Calculated properties

According to r2SCAN meta-GGA, Ba₄GeP (I4₁/amd) has a mean net atomic charge of Ba from Bader analysis of 1.12 e, a mean net atomic charge of Ge from Bader analysis of -2.39 e and a mean net atomic charge of P from Bader analysis of -2.08 e.
According to r²SCAN+rVV10, CH₄N₈O₄ (Pc) has a cell volume per atom of 9.7 Å3/atom. Experiment gives it a volume of 10.11 Å³/atom (200 K, diffraction).
According to r²SCAN shifted to the HSE06 gap, B₂Ba₂MgO₆ (R3̄m) has a photon energy at which the direct absorption coefficient reaches 1 μm⁻¹ of 7.20 eV, a calculated excess of the optical onset over the energy gap of 0.60 eV, a photon energy at which the direct absorption coefficient reaches 10 μm⁻¹ of 7.43 eV, an α_dir(589 nm) of 0.00 per μm and a maximum theoretical PV efficiency for a 0.5-micrometer-thick absorber (direct absorption only) of 0.0 %.
At the r²SCAN+rVV10 level, Br₆InTl₂Tm (R3) (remark: 4f levels left out) shows a calculated minimum direct energy gap of 2.82 eV, a calculated band gap including spin-orbit coupling of 2.62 eV and a calculated lowest direct bandgap including spin-orbit interaction of 2.69 eV.
According to r2SCAN meta-GGA, Mn₈MoW₃ (P3m1) has a spin contribution to the total magnetic moment with SOC of 0.42 μB per formula unit.
At the r²SCAN+rVV10 level, Ba2MgPd2Al (Ibam) shows a Fermi-level DOS projected onto Ba 5d orbitals (per eV per Ba atom) of 0.93, a Fermi-level DOS projected onto Pd 4d orbitals (per eV per Pd atom) of 0.19 and a Fermi-level DOS projected onto Al 3p orbitals (per eV per Al atom) of 0.79.
At the r²SCAN+rVV10 level, Br₂CeCl₂ (P2/c) shows a chlorine 3p band centre (filled states only, valence band top at zero) of -2.26 eV.
At the r2SCAN meta-GGA level, Ge₂Mn₂Zr (I4/mmm) shows a germanium 4p occupation number per atom of 3.1 and an occupied Ge 4p band center relative to the Fermi level of -3.84 eV.